{"compound": "LaPtPdIn2", "space_group": "P4/nmm", "method": "r²SCAN", "remark": "doubtful: it includes the strain energy of another functional's geometry", "formation energy [eV per atom]": -0.8}
{"compound": "BaAsF", "space_group": "Cmcm, No. 63", "method": "vdW-DF3-opt2", "remark": "doubtful: the k-mesh, or the interpolation on it, may be too coarse", "average DOS within approximately ±0.2 eV of the Fermi level [states/eV per atom]": 0.184}
{"compound": "intermetallic Ta8Mg", "space_group": "I4/mmm, No. 139", "method": "r²SCAN", "average DOS within approximately ±0.2 eV of the Fermi level [states/eV per atom]": 0.979}
{"compound": "GaAlSbAs", "space_group": "Pmm2, No. 25", "method": "MACE-MPA-0 (machine-learned potential)", "average volume per atom [Å³/atom]": 27}
{"compound": "BeZn2Se2Te", "space_group": "P3m1, No. 156", "method": "GGA-PBEsol", "single-crystal elastic constant C13 [GPa]": 35.02, "single-crystal elastic constant C33 [GPa]": 124.3, "single-crystal elastic constant C44 [GPa]": 28.26, "VRH Poisson's ratio": 0.282, "vL (polycrystal) [km s⁻¹]": 4.500, "speed of sound (shear waves, polycrystal) [km s⁻¹]": 2.479}
{"compound": "copper germanium sulphide", "space_group": "Cm, No. 8", "system": "Imm2 order", "experiment": "Cu2GeS3 (cubic, F-43m): density = 4.45 g/cm³ (experimental, not X-ray)", "method": "r²SCAN", "unit-cell parameter a [angstrom]": 6.470, "lattice parameter b [angstrom]": 11.10, "c [angstrom]": 3.748, "mass density [g/cm³]": 4.477, "mean nearest-neighbor separation [angstrom]": 2.246}
{"compound": "magnesium tetraboride", "space_group": "Pnma, No. 62", "system": "+1.2% biaxial strain in the (100) plane", "method": "M06-HF", "calculated band gap Eg [eV]": 4.0}
{"compound": "Sb3Al5PAs7", "space_group": "Pm", "method": "r²SCAN", "average volume per atom [Å³/atom]": 25}
{"compound": "Zr3Ru3Si2Ge", "space_group": "P-62c", "method": "HSE03", "average DOS within approximately ±0.4 eV of the Fermi level [states/eV per atom]": 0.381}
{"compound": "rubidium silver zirconium selenide Rb2Ag2ZrSe4", "space_group": "C222, No. 21", "method": "GGA-PBEsol", "formation energy [eV per atom]": -1.0}
{"compound": "intermetallic Au2Mn", "space_group": "I4/mmm, No. 139", "experiment": "saturation moment per atom = 1.16 μB (in a saturating field, field-induced ferromagnetic state, above 20 kOe)", "method": "r²SCAN+SOC", "total magnetic moment per atom [Bohr magnetons per atom]": 1.4}
{"compound": "niobium cobalt silicide Nb2Co3Si", "space_group": "P63/mmc, No. 194", "method": "r²SCAN", "mass density [g/cm³]": 8.604, "mean nearest-neighbor separation [angstrom]": 2.466, "unit-cell parameter a [angstrom]": 4.819, "average distance from the Nb site to its 16 nearest neighbors [angstrom]": 2.810}
{"compound": "CuZnHgBSe4", "space_group": "I-4, No. 82", "system": "-0.5% uniaxial strain along [100]", "method": "PET-OMAD-S (machine-learned potential)", "average volume per atom [Å³/atom]": 20}
{"compound": "intermetallic Y2HfCu6", "space_group": "P6/mmm, No. 191", "method": "r²SCAN", "mass density [g/cm³]": 8.016, "mean nearest-neighbor separation [angstrom]": 2.567, "unit-cell parameter a [angstrom]": 7.255, "c [angstrom]": 3.352, "average distance from the Hf site to its 12 nearest neighbors [angstrom]": 2.911}
{"compound": "Ta4Ir3", "space_group": "P6/mmm", "method": "HSE", "remark": "doubtful: it includes the strain energy of another functional's geometry", "formation energy [eV per atom]": -0.6}
{"compound": "In5N2Sb3", "space_group": "Imm2, No. 44", "system": "at 2 GPa", "method": "optB88-vdW", "average DOS within approximately ±0.2 eV of the Fermi level [states/eV per atom]": 0.257}
{"compound": "HgCdZn5O7", "space_group": "R3m", "method": "GGA-PBEsol", "mass density [g/cm³]": 6.824, "mean nearest-neighbor separation [angstrom]": 2.002, "unit-cell parameter a [angstrom]": 3.285, "c [angstrom]": 58.74, "average distance from the Hg site to its 4 nearest neighbors [angstrom]": 2.235}
{"compound": "Ti2BN", "space_group": "Cmcm, No. 63", "system": "-1.5% uniaxial strain along [010]", "method": "AM05", "average DOS within approximately ±0.2 eV of the Fermi level [states/eV per atom]": 0.363}
{"compound": "intermetallic Hf5Co", "space_group": "Cmmm, No. 65", "system": "on the lattice of Nb5Co", "method": "HSE12", "calculated band gap Eg [eV]": 0.0}
{"compound": "intermetallic FeAu2In", "space_group": "Pmmm, No. 47", "method": "LDA", "bulk modulus K [GPa]": 156}
{"compound": "C3H5Sb3O8", "space_group": "Cmc21", "method": "rVV10", "lowest ω_opt(Γ) (< 0 if imaginary) [cm^-1]": -156.4}
{"compound": "intermetallic MnCoPd2Cu8", "space_group": "I4mm, No. 107", "system": "on the lattice of MnCoPd2Ni8", "method": "r²SCAN", "average DOS within approximately ±0.4 eV of the Fermi level [states/eV per atom]": 0.400, "spin polarization near the Fermi level [%]": -25.33, "largest local magnetic moment (spin contribution) [Bohr magnetons]": 3.767}
{"compound": "intermetallic LaPdCuLi", "space_group": "R3m, No. 160", "system": "+1.2% shear strain between [11-20] and [1-100]", "method": "HSE", "average DOS within approximately ±0.2 eV of the Fermi level [states/eV per atom]": 0.397, "Fermi velocity averaged over the Fermi surface [10⁵ m/s]": 5.369, "strain energy [meV atom⁻¹]": 0.258, "shear stress [GPa]": 0.317}
{"compound": "KGdSSe", "space_group": "R3m", "system": "on the lattice of KLaSSe", "method": "GGA-PBEsol", "mean nearest-neighbor separation [angstrom]": 2.986, "average distance from the Gd site to its 6 nearest neighbors [angstrom]": 2.886}
{"compound": "BaAgCuSe2", "space_group": "Cmme", "method": "GGA-PBEsol", "average volume per atom [Å³/atom]": 23}
{"compound": "zinc monoxide", "space_group": "P3m1, No. 156", "system": "+3.6% biaxial strain in the (0001) plane, other dimensions held", "experiment": "unstrained ZnO (wurtzite, P63mc): electron mass = 0.24 m_e", "method": "GGA-PBEsol", "CBM effective mass [m_e]": 0.11}
{"compound": "NiCu9", "space_group": "Cm", "system": "-2% uniaxial strain along [001]", "experiment": "unstrained Cu0.9Ni0.1 (alloy): band gap = 0 eV (metallic, no gap)", "method": "r²SCAN", "calculated band gap Eg [eV]": 0.0}
{"compound": "C7H6ClNO2", "space_group": "P-1, No. 2", "experiment": "volume = 10.99 Å³/atom (293 K, diffraction)", "method": "rVV10", "average volume per atom [Å³/atom]": 10}
{"compound": "TiAg2Al", "space_group": "Fm-3m", "method": "EAM (force field)", "single-crystal elastic constant C11 [GPa]": 99.15, "single-crystal elastic constant C12 [GPa]": 102.6, "single-crystal elastic constant C44 [GPa]": 52.52}
{"compound": "gallium aluminum arsenide GaAl3As4", "space_group": "R3m, No. 160", "system": "-3% biaxial strain in the (0001) plane", "method": "GGA-PBEsol", "strain energy [meV atom⁻¹]": 21.72, "mean in-plane stress σ∥ (positive = tensile) [GPa]": -5.236}
{"compound": "cobalt chromium fluoride CoCrF6", "space_group": "R-3, No. 148", "method": "r²SCAN", "average DOS within approximately ±0.2 eV of the Fermi level [states/eV per atom]": 0.641, "spin polarization near the Fermi level [%]": -100, "largest local magnetic moment (spin contribution) [Bohr magnetons]": 3.107}
{"compound": "magnesium lanthanum chromium oxide MgLa2CrO6", "space_group": "R-3, No. 148", "system": "-1.6% biaxial strain in the (0001) plane", "method": "r²SCAN", "unit-cell parameter a [angstrom]": 5.441, "c [angstrom]": 13.44, "mass density [g/cm³]": 6.505, "mean nearest-neighbor separation [angstrom]": 2.014, "minimum distance from O to its nearest neighbors [angstrom]": 1.902, "first-shell O bond distance (max.) [angstrom]": 2.006}